At the r²SCAN level, BaAg2SnTe2SSe in No. 1 shows a hole effective mass (harmonic mean over directions) of 0.473 m_0.
According to LDA, the (010) facet of AgIn5 in No. 65 (19.6 Å film) (remark: doubtful: it includes the strain energy of another functional's geometry) has a surface energy of 0.45 J/m^2.
At the r2SCAN+SOC level, Sc8Ge3BiTe4 in No. 166 shows a density of states N(E) averaged over approximately EF ± 0.4 eV of 0.258 states/eV per atom.
At the HSE06+D3(BJ) level, ScTaO4 (scandium orthotantalate) in No. 10 shows a theoretical bandgap energy of 5.01 eV.
According to HSE12s, neutral aluminum on the iridium site (AlIr) in IrCoNi2Al4 in No. 107 (32-atom cell) has a density of states N(E) averaged over approximately EF ± 0.4 eV of 0.305 states/eV per atom.
According to MS-B86bl, the (100) surface of SrZn2Ge2 in P4/nmm (8.7 Å film) has a density of states N(E) averaged over approximately EF ± 0.2 eV of 0.315 states/eV per atom.
According to GAM, the (110) surface of AgCu4 in I4/mmm (7.5 Å film) has a vacuum work function of 4.23 eV.
According to PBEsol, Cs3RbTe2Cl8Br4 in No. 115 has a conduction-band effective mass of 0.51 m_0.
According to vdW-DF-C09, SrMg4Ag2 in No. 136 has a density of states N(E) averaged over approximately EF ± 0.4 eV of 0.433 states/eV per atom.
According to HSE06, ZnTe in P6422 has a theoretical bandgap energy of 1.28 eV. When ZnTe (F-43m) is measured, the band gap is 2.26 eV.
At the HSE06 level, Zr5Te6 in No. 164 shows a density of states N(E) averaged over approximately EF ± 0.4 eV of 0.435 states/eV per atom.
According to HSE06, a carbon substitutional on nitrogen (CN) (next to 2 Hf, 1 Nb and 3 Zr) in HfZr2NbN4 in No. 10 (1 in 16) has a ΔE_sub of 1.15 eV.
At the r²SCAN level, the (100) surface of CaZnPtGe2 in I-4m2 (4.2 Å film) shows a mean NN distance of 2.550 Å, a z_max − z_min of the slab's atomic positions of 3.537 Å and a minimum atomic pair distance r_min of 2.450 Å.
At the PET-OMat-S (machine-learned potential) level, Cd3Se2S in F222 shows a volume of 28.6 Å^3/atom.
According to HSE06, the neutral carbon interstitial (C_{i}) in In5Te6 in No. 12 (33-atom cell, In-rich) (remark: doubtful: it includes the strain energy of another functional's geometry) has a formation energy E_f of 3.58 eV.
At the r²SCAN level, the neutral boron interstitial (B_{i}) in TiIrAl3 in No. 221 (30-atom cell) shows a maximum change in position of a host atom of 0.036 Å.
According to SevenNet-0 (machine-learned potential), a sulfur substitutional on phosphorus (SP) (site 1 of 3) in In3P2As in No. 1 (1 in 12) has a ΔE_sub of -0.54 eV.
According to PBEsol, YFe2GeP in No. 107 has a density of states N(E) averaged over approximately EF ± 0.4 eV of 0.681 states/eV per atom.
According to SevenNet-l3i5 (machine-learned potential), HgGa4Sb4Te in No. 160 has a formation enthalpy of -0.14 eV per atom.
According to PBEsol, Zn substituting for Al (next to 6 Al, 3 Cu and 3 Ti) in Ti2CuAl in P3m1 (1 in 8) has a ΔE_sub of 0.38 eV.
At the PBEsol level, In4HfSn2O12 in No. 1 (remark: doubtful) shows a hole effective mass (harmonic mean over directions) of 3.674 m_0.
At the rMS-RPBEl level, a neutral Al vacancy in Hf2Cr3Al in R-3m (24-atom cell) shows a density of states N(E) averaged over approximately EF ± 0.4 eV of 1.198 states/eV per atom.
At the r²SCAN level, the (311) facet of c-elemental silicon (13.1 Å film, hydrogen-capped) shows an electron affinity (EA) of 3.74 eV.
According to r²SCAN, the (100) facet of In2AlAs2Sb in No. 119 (10.8 Å film) has an IP of 4.87 eV.
According to rMS-RPBEl, a bismuth substitutional on hafnium (BiHf) in BaHfS3 (barium hafnium sulfide) in No. 65 (1 in 6) (remark: doubtful: it includes the strain energy of another functional's geometry) has a ΔE_sub of 5.12 eV.
According to HSE12, the (10-11) facet of LaYO3 (lanthanum yttriate) in No. 191 (4.0 Å film) has a theoretical lowest direct bandgap of 4.113 eV.
According to r²SCAN, the (001) facet of K4InBr5 in No. 87 (9.8 Å film) has a surface energy of 0.12 J/m^2.
At the r²SCAN level, Ti6PtGe2 in No. 189 shows a density of states N(E) averaged over approximately EF ± 0.4 eV of 0.925 states/eV per atom.
At the HSE06 level, the (010) surface of Pd6AuZn2 in Fmmm (10.9 Å film) shows a theoretical bandgap energy of 0.00 eV.
According to OFR2, NiAl8 in No. 139 has a density of states N(E) averaged over approximately EF ± 0.4 eV of 0.427 states/eV per atom.
At the optB86b-vdW level, Pd substituting for Li in ferroelectric LiNbO3 in R3c (1 in 14) (remark: doubtful: it includes the strain energy of another functional's geometry) shows a ΔE_sub of 5.31 eV.
According to r2SCAN+rVV10, the (10-10) facet of LaNi2Ga in No. 194 (14.4 Å film) (remark: doubtful: it includes the strain energy of another functional's geometry) has a surface energy of 1.89 J/m^2.